Calculated properties

compound; space group; system; functional; remark; result; expt.
Y3RhNi(010) slab; P2_1/m; film 3.9 angstroms in thickness; HSE06; doubtful: it includes the strain energy of another functional's geometry; surface energy 1.00 J/m2; -
Ge5Si2C; Pm; -; v2-sregTM; -; density of states within about 0.4 eV of the Fermi level 0.104 states/eV per atom; -
Al3PAs2; P63mc; -; r²SCAN+D3(BJ); -; volume 21.8 Å³/atom; -
In3PAsSb; Pmm2; neutral antisite antimony on the arsenic sublattice (site 1 of 2), 24-atom supercell, referenced to the pure elements; HSE06; doubtful: it includes the strain energy of another functional's geometry; defect formation energy 0.39 eV; -
Ni3Sn; P6_3/mmc; gallium dopant on a tin site, site fraction 1/6; r2SCAN; -; substitution energy -0.38 eV; -
Mg2FeGa3(10-10) slab; P6_3/mmc; film 4.5 angstroms in thickness; r2SCAN; doubtful; work function 3.98 eV; -
WRhNi4; F-43m; -; PBEsol+DMFT; -; "largest lasting moment of a d shell in the paramagnet 0.133 μB; largest instantaneous moment of a d shell 1.237 μB; mass enhancement of the quasiparticles 1.489"; -
Ga2PAs; Cm; O substituting for P (site 1 of 2), under +2% of biaxial strain in the (010) plane ({110} on the underlying cubic axes), 12.5% O; LMBJ; doubtful; calculated widest gap near the Fermi level 0.636 eV; undoped Ga2PAs (alloy, F-43m): band gap 2.0 eV (300 K)
Hf2TiMoSi2(100) slab; P2_1/m; film 13.8 angstroms in thickness; HSE06; -; density of states within about 0.2 eV of the Fermi level 0.377 states/eV per atom; -
ScZrN2; R-3m; -; r2SCAN; -; "density of states within about 0.2 eV of the Fermi level 0.241 states/eV per atom; mean Fermi velocity 8.182 10⁵ m/s"; -
IrRh2Ni2Al5; R3m; -; LDA; -; calculated band gap 0.00 eV; -
Ta2Ir2AlSb(110) slab; I-42d; film 6.4 angstroms in thickness; PET-MAD-S 1.6 (machine-learned potential); -; surface energy 2.19 J/m2; -
PtPdSe2S2; C2/m; -; TPSS; doubtful: it includes the strain energy of another functional's geometry; energy of mixing from PtPdS4 and PtPdSe4 in the C2/m structure -3.500 meV/atom; -
SiTe; Cmc21; -; r²SCAN+D3(BJ); -; volume 28.6 Å³/atom; -
AgCuIn4; Cccm; neutral antisite silver on the copper sublattice, 36-atom host supercell; r2SCAN; -; density of states within about 0.4 eV of the Fermi level 0.335 states/eV per atom; -
Sc6SbSe5(010) slab; C2/m; film 5.8 angstroms in thickness; PBEsol; -; work function 3.04 eV; -
BaPtZn; P63/mmc; Sr substituting for Ba, 1 in 8; r2SCAN; -; "lattice constant a 4.419 Å; lattice constant c 9.137 Å; mean distance from the doped site to its 12 nearest neighbours 3.393 Å; change in volume per atom -1.209 %"; -
Ta3W4Mo2; P-3m1; -; MACE-MPA-0 (machine-learned potential); -; "elastic constant C44 128.6 GPa; Poisson's ratio (Hill average) 0.342; longitudinal speed of sound in a polycrystal 5.352 km/s; transverse speed of sound in a polycrystal 2.622 km/s; elastic Debye temperature 343.5 K"; -
Pd5PtAl2; I4/mmm; -; r2SCAN; -; volume 14.6 Å³/atom; -
MgLaAgIn; F-43m; lead dopant on an indium site, site fraction 1/8; PBEsol; -; density of states within about 0.4 eV of the Fermi level 0.423 states/eV per atom; -
LaIr2Ge; I4_1/amd; neutral antisite lanthanum on the iridium sublattice (site 2 of 3), 32-atom host supercell; r2SCAN; -; density of states within about 0.4 eV of the Fermi level 0.395 states/eV per atom; -
CaHf4Zn5(110) slab; P4/mmm; film 4.7 angstroms in thickness; PBEsol; -; density of states within about 0.2 eV of the Fermi level 1.206 states/eV per atom; -
Y3Ni2AuIn3(10-10) slab; P-62m; film 6.5 angstroms in thickness; AM05; doubtful; density of states within about 0.2 eV of the Fermi level 0.913 states/eV per atom; -
TaW3SSe7; Cm; -; HSE06+D3(BJ); -; density of states within about 0.4 eV of the Fermi level 0.187 states/eV per atom; -
TaRhCoZn; I-4m2; -; PBEsol; -; lowest optical phonon at the zone centre (negative if imaginary) 141.0 cm⁻¹; -
Ti4MoN4(001) slab; I4/m; film 8.4 angstroms in thickness; r2SCAN; -; work function 3.05 eV; -
scandium sesquisulfide(010) slab; Fddd; film 5.1 angstroms in thickness; HSE06; -; "mean distance to the nearest neighbour 2.471 Å; distance between the film's outermost nuclei 3.171 Å; shortest distance between two atoms 2.450 Å"; -
YScCu; I4mm; (110) surface, 14.1 Å film; r2SCAN; -; work function 3.04 eV; -
Mg2Zn3O5; C2; -; HSE06; -; bulk modulus 137 GPa; -
Zn7Al(100) slab; I4/mmm; film 3.9 angstroms in thickness; r2SCAN; -; work function 4.18 eV; -
TaMo3Se7Te; Cm; neutral missing molybdenum atom (next to 5 Se and 1 Te), 24-atom supercell, referenced to the pure elements; HSE06; doubtful: it includes the strain energy of another functional's geometry; defect formation energy 4.80 eV; -
TaPt; P4/nmm; Ni substituting for Pt, 1 in 16; PBEsol; -; density of states within about 0.4 eV of the Fermi level 0.508 states/eV per atom; -